## PdAs2O6 [P-31m]
DFT (r2SCAN) results
largest atomic moment: 1.37 μB
experiment: ordered moment = 1.92 μB (for Pd, at 5 K, by neutron diffraction, on a powder)

## Tm6InAl [Fm-3m]
DFT (r2SCAN) results
remark: 4f moments left out; the magnetic order is undecided
largest atomic moment: 0.14 μB
magnetisation: 0.07 T
size of the spin polarisation at Fermi level: 11 %
lead of parallel spins over the best other order: 1 meV per magnetic atom

## HgFeF6 [P-1]
r2SCAN+U+rVV10 results
largest atomic moment: 3.31 μB
magnetisation: 0.00 T
lead of parallel spins over the best other order: -2 meV per magnetic atom

## LiMnPdF6 (lithium manganese palladium fluoride) [P42nm]
DFT (r2SCAN) results
largest atomic moment: 3.24 μB
magnetisation: 0.00 T
lead of parallel spins over the best other order: -47 meV per magnetic atom

## Tl4MnBr6 [Im-3m]
r2SCAN+U+rVV10 results
largest atomic moment: 4.58 μB
magnetisation: 0.00 T
lead of parallel spins over the best other order: -1 meV per magnetic atom

## Gd4B3C4 [P2/m]
DFT (r2SCAN) results
largest atomic moment: 6.96 μB
magnetisation: 2.07 T
size of the spin polarisation at Fermi level: 8 %
lead of parallel spins over the best other order: 1 meV per magnetic atom

## MnRuO4 (manganese ruthenium oxide) [I41/a]
r2SCAN+U results
largest atomic moment: 2.65 μB
magnetisation: 0.00 T

## CsFeNbO4 (cesium iron niobium oxide) [I-4]
r2SCAN+rVV10 results
largest atomic moment: 3.22 μB
magnetisation: 0.00 T
lead of parallel spins over the best other order: -10.6 meV per magnetic atom

## Ra2ScUO6 (radium scandium uranium oxide) [Fm-3m]
DFT (r2SCAN) results
largest atomic moment: 0.89 μB
magnetisation: 0.00 T
lead of parallel spins over the best other order: 0.0 meV per magnetic atom

## KCaO3(O2)2 [C2]
DFT (r2SCAN) results
largest atomic moment: 0.31 μB
magnetisation: 0.00 T

## CsFeCl3F [Pmma]
r2SCAN+U results
largest atomic moment: 3.91 μB
magnetisation: 0.00 T
lead of parallel spins over the best other order: -117.8 meV per magnetic atom

## VOI2 [Imm2]
r2SCAN+U+rVV10 results
remark: the magnetic order is undecided
largest atomic moment: 0.81 μB
magnetisation: 0.11 T
lead of parallel spins over the best other order: 0.3 meV per magnetic atom

## MnSn2O6 (manganese tin oxide) [P42/mnm]
r2SCAN+U results
largest atomic moment: 2.66 μB
magnetisation: 0.35 T
lead of parallel spins over the best other order: 3 meV per magnetic atom

## CuFeS2 (copper iron sulfide) [P21/c]
DFT (r2SCAN) results
largest atomic moment: 3.26 μB
magnetisation: 0.00 T
lead of parallel spins over the best other order: -351 meV per magnetic atom
experiment: CuFeS2 (chalcopyrite, tetragonal, I-42d): ordered moment = 3.85 μB (for Fe, powder neutron diffraction)

## YbUO4 (ytterbium uranium oxide) [P4/mbm]
DFT (r2SCAN) results
largest atomic moment: 0.81 μB
magnetisation: 0.00 T
size of the spin polarisation at Fermi level: 100 %

## Hf4Co2Cd2In3 [P2/m]
DFT (r2SCAN) results
largest atomic moment: 0.83 μB
magnetisation: 0.00 T
size of the spin polarisation at Fermi level: 0.0 %
lead of parallel spins over the best other order: -9 meV per magnetic atom

## MnRhO4 (manganese rhodium oxide) [Cmmm]
DFT (r2SCAN) results
largest atomic moment: 2.44 μB
magnetisation: 0.42 T
size of the spin polarisation at Fermi level: 67 %
lead of parallel spins over the best other order: 11.9 meV per magnetic atom